Simulation summary

formula  space group  system  method  volume [Å3/atom]  experiment
MgRh4Al3  Cmmm  +0.5% biaxial strain in the (001) plane  r²SCAN  13.6  -
Cs2LiInCl6  Fm-3m, No. 225  -  HSE  28.1  Cs2LiInCl6 (R-3m): volume = 28.02 Å³/atom (diffraction)
Sn2Ge2Si3  R3m, No. 160  (0001) in-plane biaxial strain of -1.6%  BEEF-vdW  25.2  -
GdMnRuSn2  I-4m2, No. 119  -  PET-OMat-S (machine-learned potential)  21.4  -